DFT results

[PBE0@PBE] SnSi2Ge3 (I-4m2, no. 119): calculated E_g (direct) = 1.467 eV
[HSE] rutile (titania): calculated E_g (direct) = 3.375 eV [measured: smallest direct gap 3.2 eV (rutile)]
[HSE06@PBE] PdCs2I6 (I4/mmm, no. 139), (100) face, 13.3 Å thin film: calculated E_g (direct) = 1.321 eV
[GGA-PBEsol] CaSrPBr (P4/mmm, no. 123), (110) face, 9.2 Å thin film: calculated E_g (direct) = 0.531 eV
[HSE06@PBE] orthorhombic germanium(II) sulfide, 2D sheet, number of layers: 1: calculated E_g (direct) = 2.462 eV [measured: bulk GeS (Pnma): smallest direct gap 1.7 eV (single crystal, 20 K, photoreflectance)]
[revTPSS] MgKAs (P63mc, no. 186), (11-20) face, 6.7 Å thin film: calculated E_g (direct) = 0.951 eV
[GGA-PBE] AlSc2N3 (C2/m, no. 12): calculated E_g (direct) = 0.580 eV
[HSE06@PBE] MgZnSe2 (P3m1), (11-20) surface, 6.2 Å film: calculated E_g (direct) = 3.268 eV
[LDA (VWN)] platinum(IV) sulfide (PtS2) (P-3m1, no. 164), 2D sheet, 2 layers thick: calculated E_g (direct) = 1.143 eV
[PBE+D3(BJ)] MgAl2H8 (P-3m1), sheet, 3 layers: calculated E_g (direct) = 4.833 eV
[rev-vdW-DF2] 2H-WSSe: calculated E_g (direct) = 1.727 eV [measured: WSSe (alloy, P63/mmc): optical gap 1.77 eV (1 layer, micro-photoluminescence peak)]
[HSE06@PBE] SnSiGe2 (I-42d, no. 122): calculated E_g (direct) = 1.029 eV
[LDA] cristobalite silicon dioxide (P41212, no. 92): calculated E_g (direct) = 5.922 eV [measured: SiO2 (P42/mnm): optical gap 8.75 eV (single crystal, 290 K, optical absorption threshold)]
[PBE+D3] cristobalite-type BAsO4 (I-4): calculated E_g (direct) = 4.822 eV
[HSEsol] 2H-CuScO2: calculated E_g (direct) = 3.704 eV [measured: CuScO2 (3-layer polytype, R-3m): optical gap 3.88 eV (powder, UV-vis absorption spectra)]
[HSEsol] galena (lead sulphide), (001) face, 12.0 Å thin film: calculated E_g (direct) = 1.805 eV [measured: bulk PbS (rocksalt, Fm-3m): smallest direct gap 0.41 eV (300 K)]
[HSE06@PBE] Bi2Sb2S3Te3 (C2/m, no. 12): calculated E_g (direct) = 0.474 eV
[LDA] SnSc2O5 (Cmcm, no. 63), (001) face, 5.2 Å thin film: calculated E_g (direct) = 3.121 eV
[HSE06@PBE] CdMg2O3 (Immm, no. 71), (010) face, 8.9 Å thin film: calculated E_g (direct) = 3.361 eV
[GGA-PBEsol] zinc-blende boron nitride, (110) face, 11.5 Å thin film: calculated E_g (direct) = 2.858 eV [measured: BN (hexagonal layered, P63/mmc): smallest direct gap 6.36 eV (film, 300 K, photocurrent excitation spectroscopy)]
[GGA-PBE] ScCsF4 (I-4m2, no. 119): calculated E_g (direct) = 6.675 eV
[HSE06@PBE] cadmium(II) telluride (CdTe), (110) face, 9.3 Å thin film: calculated E_g (direct) = 2.038 eV [measured: bulk CdTe (F-43m): band gap 1.5 eV (bulk)]
[GGA-PBEsol] Cu2InAlO4 (P-3m1), (11-20) surface, 6.1 Å film: calculated E_g (direct) = 0.564 eV
[HSE] TiGeO4 (P21/c, no. 14): calculated E_g (direct) = 3.220 eV
[HSE06@PBE] LiInO2 (I41/amd), (001) surface, 7.0 Å film: calculated E_g (direct) = 3.061 eV
[revPBE+D3] InSbSeTe2 (R3m): calculated E_g (direct) = 0.359 eV
[HSE06+D3(BJ)] indium(II) telluride (InTe) (P-6m2, no. 187), 2D sheet, number of layers: 1: calculated E_g (direct) = 2.401 eV [measured: InTe (P63/mmc): band gap 1.8 eV (film, 2 layers, scanning tunnelling spectroscopy)]
[PBE+D3] antimony(III) sulfide (Sb2S3) (R-3m, no. 166), 2D sheet, number of layers: 1: calculated E_g (direct) = 1.078 eV [measured: bulk Sb2S3 (Pnma): smallest direct gap 1.72 eV (single crystal, direct, optical absorption)]
[PBE0@PBE] orthorhombic tin(II) selenide (Pnma, no. 62), 2D sheet, 2 layers thick: calculated E_g (direct) = 1.850 eV [measured: bulk SnSe (orthorhombic (GeS-type, Pnma)): smallest direct gap 1.07 eV (single crystal, 20 K, photoreflectance)]
[GGA-PBEsol] GaScAlN3 (I4mm, no. 107): calculated E_g (direct) = 0.753 eV
[HSE03] chalcopyrite ZnGeP2 (I-42d), (110) surface, 3.9 Å film: calculated E_g (direct) = 1.866 eV [measured: bulk ZnGeP2 (chalcopyrite, I-42d): smallest direct gap 2.37 eV (300 K, A transition, pseudodirect material)]
[HSE06@PBE] m-hafnium dioxide, (010) face, 10.4 Å thin film: calculated E_g (direct) = 3.321 eV [measured: bulk HfO2 (monoclinic, P21/c): smallest direct gap 5.61 eV (powder, 300 K, diffuse reflectance)]